Computed values

Calculations on Cs5AuO2Te in P4/mmm (+1.5% uniaxial strain along [001]) with DFT-PBEsol yield a median of the energy distribution of optical transitions of 5.418 eV, an E_strain of 0.875 meV/atom and a tension-positive uniaxial stress of 0.512 GPa.
Calculations on Ba2AuN in R3m with MACE-MPA-0 (machine-learned potential) yield a formation enthalpy of -0.53 eV atom⁻¹.
With r²SCAN-L, we obtain for Ca2PtRhSi2 in #11 a DOS within ~0.4 eV of E_F of 0.568 states/eV per atom.
With DFT-r2SCAN, we obtain for α-V2O5 (under +2.25% shear between [010] and [001]) a calculated minimum direct energy gap of 2.316 eV. In the lab, unstrained V2O5 (Pmmn) shows a smallest direct gap of 2.3 eV (powder, diffuse reflectance).
Calculations on Rb3TlNa2Li2Te4 in #42 with B3LYP yield a calculated VBM–CBM gap of 3.23 eV.
Calculations on In2B2PAs3 in #8 (+1.5% isotropic strain within the (010) plane) with GAM yield an E_strain of 4.462 meV/atom and a mean biaxial stress (tension positive) of 2.383 GPa.
Calculations on Ti4Ag3Au5 in #107 (I4mm ordered phase, 60% dissimilar pairs) with TPSS yield a DOS within ~0.4 eV of E_F of 0.439 states/eV per atom.
With DFT-PBEsol, we obtain for LaPdIn2Si in #107 (under +5.4% shear between [001] and [100]) a DOS within ~0.2 eV of E_F of 0.298 states/eV per atom, an E_strain of 9.013 meV/atom and a shearing stress of 2.450 GPa.